{"formula": "HgMg3Se3Te", "sg": "P3m1", "case": "-1.2% biaxial strain in the (11-20) plane", "xc": "r2SCAN+D3(BJ)-ATM", "average volume per atom [Å³/atom]": 27.9}
{"formula": "CuNbZn2", "sg": "P4/mmm", "xc": "LDA", "average DOS within approximately ±0.2 eV of the Fermi level [states/eV per atom]": 0.372, "average Fermi velocity [10⁵ m/s]": 6.674}
{"formula": "K2Rb2SSe", "sg": "Pmn21", "case": "(010)-plane biaxial strain: +0.5%", "xc": "GGA-PBEsol", "remark": "without LO-TO splitting", "top zone-centre optical mode [cm-1]": 182}
{"formula": "MgNb2Si2", "sg": "P4/mbm", "case": "lattice fixed to that of MgMo2Si2", "xc": "HISS+SOC", "calculated energy band gap [eV]": 0.00}
{"formula": "Be4Br6ClI", "sg": "P1", "xc": "r2SCAN+D3(BJ)", "calculated energy band gap [eV]": 5.54}
{"formula": "Si3Sn", "sg": "P-4m2", "case": "P = 0.5 GPa", "xc": "GGA-PBEsol", "average volume per atom [Å³/atom]": 23.1}
{"formula": "HfN6Nb4Ta", "sg": "P-6m2", "xc": "GGA-PBEsol", "average DOS within approximately ±0.4 eV of the Fermi level [states/eV per atom]": 0.241, "shear modulus (VRH average) [GPa]": 203.9, "Young's modulus (Voigt–Reuss–Hill average) [GPa]": 508.0, "elastic modulus C11 [GPa]": 611.7, "elastic modulus C12 [GPa]": 212.3, "elastic modulus C13 [GPa]": 172.5}
{"formula": "AuKNa2O2", "sg": "Pnnm", "xc": "WC", "remark": "without LO-TO splitting", "top zone-centre optical mode [cm-1]": 597}
{"formula": "Ca3S8SnSr3", "sg": "R-3m", "case": "uniaxially strained by +3% along [11-20]", "xc": "HSE06", "calculated energy band gap [eV]": 2.03}
{"formula": "ErFTe", "sg": "P4/nmm", "xc": "r²SCAN", "average DOS within approximately ±0.2 eV of the Fermi level [states/eV per atom]": 1.909, "spin polarization P close to the Fermi level [%]": -75.78, "max. atomic spin moment m_s [μ_B]": 2.654}
{"formula": "PtTiY", "sg": "P4/nmm", "xc": "HSE06", "calculated energy band gap [eV]": 0.00}
{"formula": "BaLi2O4Sn", "sg": "I-42m", "xc": "GGA-PBEsol", "static dielectric constant ε_0": 10.9}
{"formula": "AsGa4In2NP4", "sg": "P1", "xc": "HSE06", "lattice parameter along the a axis [Å]": 6.660, "b [Å]": 6.678, "unit-cell parameter c [Å]": 7.432, "density [g/cm3]": 4.854, "average nearest-neighbor distance [Å]": 2.234, "minimum first-shell distance around As [Å]": 2.402}
{"formula": "AlIn2N2P", "sg": "P3m1", "xc": "GGA-PBEsol", "Θ_D (elastic) [K]": 363.4}
{"formula": "Ba4BiO10P3", "sg": "P1", "xc": "GGA-PBEsol", "softest optical mode frequency at q = 0 (negative if unstable) [cm-1]": 44.00, "relative permittivity ε_r (electronic contribution, averaged over directions)": 4.175, "direction-averaged n(0)": 2.043}
{"formula": "A15 Nb3Sb", "case": "(110)-plane biaxial strain: -1.2%", "expt.": "unstrained Nb3Sb (Pm-3n): volume 18.19 Å³/atom (diffraction)", "xc": "r2SCAN+SOC", "average volume per atom [Å³/atom]": 18.2}
{"formula": "TlHSe", "sg": "I4mm", "case": "on the lattice of CsHSe", "xc": "HSEsol", "calculated energy band gap [eV]": 2.49}
{"formula": "AsBa2PZr2", "sg": "Imma", "xc": "GGA-PBEsol", "formation energy per atom [eV/atom]": -0.93}
{"formula": "Nb6PdW", "sg": "I4/mmm", "xc": "PET-MAD-S 1.6 (machine-learned potential)", "elastic modulus C44 [GPa]": 44.48, "Voigt-Reuss-Hill Poisson ratio ν_VRH": 0.354, "polycrystalline longitudinal elastic wave velocity v_l [km s⁻¹]": 4.616, "isotropic aggregate V_S [km s⁻¹]": 2.192, "Θ_D (elastic) [K]": 283.2}
{"formula": "O4TiZn2", "sg": "Fd-3m", "xc": "PBEsol+DMFT", "largest paramagnetic-state d-shell local moment at long times [μ_B]": 0.000, "largest instantaneous d-shell moment m_inst [μ_B]": 1.201}
{"formula": "HgMgO2", "sg": "Pmmn", "xc": "r²SCAN", "density [g/cm3]": 8.602, "lattice parameter along the a axis [Å]": 3.207}
{"formula": "Cu2CdSnSSe3", "sg": "Cm", "xc": "TASK", "orientationally averaged effective hole mass (harmonic average) [m_e]": 0.234}
{"formula": "Cs3LiRb2Sb2", "sg": "R-3m", "xc": "GGA-PBEsol", "elastic modulus C13 [GPa]": 2.51, "elastic modulus C33 [GPa]": 28.95, "elastic modulus C44 [GPa]": 3.22, "Voigt-Reuss-Hill Poisson ratio ν_VRH": 0.292, "polycrystalline longitudinal elastic wave velocity v_l [km s⁻¹]": 2.221, "isotropic aggregate V_S [km s⁻¹]": 1.204}
{"formula": "Cs5F2H3", "sg": "C2/m", "case": "(001)-plane biaxial strain: -2.4%", "xc": "r²SCAN", "strain-induced change in total energy [meV atom⁻¹]": 3.214, "average in-plane stress (σ_xx + σ_yy)/2 (tensile > 0) [GPa]": -0.741}